[r2SCAN] Cd4SnSTe2Se2 [C2/m]: volume = 25.4 Å³/atom
[PET-MAD-S 1.6 (machine-learned potential)] MgTiZn [P4/nmm, tetragonal]: volume = 17.7 Å³/atom
[MACE-MPA-0 (machine-learned potential)] FMnO3Sr2 [P4/nmm, tetragonal] (remark: not the ground state): volume = 14.5 Å³/atom
[r2SCAN] InLaOSe2 [P4/nmm, tetragonal]: volume = 23.0 Å³/atom
[PET-OMAD-S (machine-learned potential)] Ag3Au4 [Immm, orthorhombic]: volume = 16.8 Å³/atom
[PBEsol] Al3GaIn4Zr8 [I4/mmm, tetragonal]: volume = 20.0 Å³/atom
[PET-OMAD-S (machine-learned potential)] CaCu2Pd2Zn2 [Imm2]: volume = 15.1 Å³/atom
[PBEsol] ordered ZrIn0.5Al0.5 [Pmmm, orthorhombic]: volume = 20.0 Å³/atom
[r2SCAN+D3(BJ)] BiSb3Se2Te4 [Pm, monoclinic]: volume = 31.4 Å³/atom
[r2SCAN] nine-layer rhombohedral BaO3Ru: volume = 13.7 Å³/atom [measured: volume 13.78 Å³/atom (diffraction)]
[MEAM (force field)] FePt [C2/m, monoclinic]: volume = 13.4 Å³/atom [measured: FePt (P4/mmm): volume 13.70 Å³/atom (diffraction)]
[r2SCAN] CdCs2K2P2 [R-3m, rhombohedral]: volume = 41.1 Å³/atom
[PET-OMat-S (machine-learned potential)] Ni2CuIn [I-4m2]: volume = 13.3 Å³/atom
[PBEsol] LiNa4O4Ru [C2, monoclinic]: volume = 13.4 Å³/atom
[LDA+U] As4CdGe2Zn [I-4, tetragonal]: volume = 23.0 Å³/atom
[PBEsol] IrNiY2 [Amm2, orthorhombic]: volume = 20.2 Å³/atom
[PBEsol] BaCaNSbZn [P21/m, monoclinic]: volume = 24.3 Å³/atom
[PET-OMat-S (machine-learned potential)] Al4Co7RuTa4 [P-43m, cubic]: volume = 13.4 Å³/atom
[r2SCAN] Co2GeV [I4/mmm, tetragonal]: volume = 11.7 Å³/atom
[HSE06] Sc3AuAl2 [P4/mmm]: volume = 19.4 Å³/atom
[SevenNet-0 (machine-learned potential)] C2TcU [Pnma, orthorhombic]: volume = 12.3 Å³/atom
[N12] BaCu2InSe4 [I-42m, tetragonal]: volume = 24.8 Å³/atom
[r2SCAN] Na2PtS2 [Immm, orthorhombic]: volume = 19.9 Å³/atom
[PBEsol] ordered Ta0.5Nb2.5Cd2 [Cmmm, orthorhombic]: volume = 18.7 Å³/atom
[r2SCAN+rVV10] Ni3Pd3SnSr2 [P1, triclinic]: volume = 18.2 Å³/atom
[PBEsol] AlCoMn2Sc2 [C2/m, monoclinic]: volume = 14.2 Å³/atom
[SevenNet-l3i5 (machine-learned potential)] cubic KO3Ta: volume = 13.1 Å³/atom [measured: volume 12.69 Å³/atom (298 K, diffraction)]
[r2SCAN] Sb4Sc5Te [I4/m, tetragonal]: volume = 25.5 Å³/atom
[HSE03] Rh2AgAu3Zn6 [I4mm]: volume = 15.1 Å³/atom
[SevenNet-l3i5 (machine-learned potential)] L12 Fe3Ni: volume = 11.6 Å³/atom
[PBEsol] AlCFeNi2 [P4/mmm, tetragonal]: volume = 10.3 Å³/atom
[HSE06] Ga5P3As2 [Imm2]: volume = 21.4 Å³/atom